DFT results

According to r²SCAN, RhMg (Pm3̄m, #221) (in the MgAg lattice) has an average Fermi velocity of 5.861 10⁵ m/s.
According to MACE-MPA-0 (machine-learned potential), LaYCuO4 (Aem2) (-1.2% biaxial strain in the (010) plane) has an atomic volume of 13.2 Å3/atom.
According to GGA-PBEsol, MoAs (P6₃/mmc, #194) has an atomic volume of 15.8 Å3/atom.
At the PET-OMat-S (machine-learned potential) level, Na₃AsSe₄ (P4̄2₁c, #114) (+0.75% isotropic strain within the (001) plane) shows a strain energy per atom of 0.300 meV/atom and a half-trace of the in-plane stress tensor (compression negative) of 0.246 GPa.
At the GGA-PBEsol level, Sn₂LaNaO₆ (Amm2, #38) shows a m_e* of 0.22 m0.
According to GGA-PBE, ordered Ga₀.₅Al₀.₅As (P3m1, #156) has a lowest zone-center optical phonon frequency (negative if imaginary) of 51.08 1/cm.
At the GGA-PBEsol level, NbW2ReS8 (Pmm2) (+1.6% uniaxial strain along [001], other dimensions held) shows a harmonic mean of the directional hole effective masses of 0.692 m0.
At the PBE+D4 level, ordered K₀.₅Li₀.₅Te (P6₃/mmc, #194) (at 1.5 gigapascals) shows a lowest zone-center optical phonon frequency (negative if imaginary) of -44.40 1/cm.
According to PET-MAD-S 1.6+D3(BJ) (machine-learned potential), ordered Hf₀.₅Zr₀.₂₅Ti₀.₂₅O₂ (C222, #21) (+1.5% isotropic strain within the (001) plane) has a strain energy per atom of 3.298 meV/atom and a half-trace of the in-plane stress tensor (compression negative) of 2.652 GPa.
At the RPBE+U level, BiNa₃O₄ (I4̄2m, #121) (remark: doubtful) shows a harmonic mean of the directional hole effective masses of 5.959 m0.
According to DFT-LDA, TlGaPAs (R3m) has a formation energy of -0.01 eV per atom.
At the r²SCAN level, ZnBaOS (Cmcm, #63) (-3% strain applied along the [100] axis) shows an atomic volume of 19.3 Å3/atom. As measured, unstrained ZnBaOS (Cmcm) has a volume of 19.47 Å³/atom (240 K, diffraction).